1. SnC12Si (space group R3m): GFN1-xTB (tight binding) atomic volume 7.4 Å³ per atom
2. monoclinic TiHf2NbO8 (space group No. 8), +2.4% uniaxial deformation along [001]: r²SCAN (remark: doubtful: the average over energy may be far from the value at the Fermi level itself, and can even change the other way) DOS near E_F (about ±0.4 eV) 0.505 states/eV per atom
3. As4Al2NSb5 (space group Pm): r²SCAN E_form 0.25 eV per atom
4. 1T-PdSe2 (space group No. 164), +1% uniaxial deformation along [1-100]: HSEsol atomic volume 19.2 Å³ per atom; vs experimental value: unstrained PdSe2 (Pbca): volume = 21.20 Å³/atom (diffraction)
5. L10 TiIr, shear strain of +1.8% between the [001] and [100] directions: HSE12s+SOC DOS near E_F (about ±0.2 eV) 0.595 states/eV per atom, average v_F 5.491 10⁵ m/s, strain energy E_s 1.153 meV per atom, shear stress 1.446 GPa
6. hexagonal RbCaCO3F (space group No. 187): r²SCAN (remark: doubtful) m_h* (harmonic average over directions) 1.607 m0
7. orthorhombic Be2GeSiAs4 (space group No. 40): PET-OMAD-S (machine-learned potential) atomic volume 19.2 Å³ per atom
8. tetragonal VNiGe (space group No. 129): GGA-PBEsol E_form -0.34 eV per atom